Simulation summary

## Al$_2$As$_2$GaInSb$_2$ (space group No. 25)
GGA-PBEsol results
calculated E$_g$: 0.2 eV

## antifluorite lithium oxide(311) surface, 12.6 Å film
r²SCAN results
calculated E$_g$: 3.1 eV
lab value: bulk Li2O (Fm-3m): band gap = 8.0 eV

## LiLa2TaO6 (space group P21/c)
HSE06@PBE results
calculated E$_g$: 6.0 eV

## C$_2$GeSn (space group No. 8)
LDA results
calculated E$_g$: 2.1 eV

## CdHg$_3$MgS$_5$(100) surface (space group No. 44), 6.2 Å film
GGA-PBEsol results
calculated E$_g$: 0.9 eV

## zinc-blende tantalum carbide(110) surface, 5.1 Å film
revPBE results
calculated E$_g$: 0.0 eV

## AgLiS (space group Cmcm), (100) surface, 6.8 Å film
HSE06@PBE results
calculated E$_g$: 3.0 eV

## Cr2SbTe (space group P-6m2), (11-20) surface, 6.0 Å film
LDA results
calculated E$_g$: 0.0 eV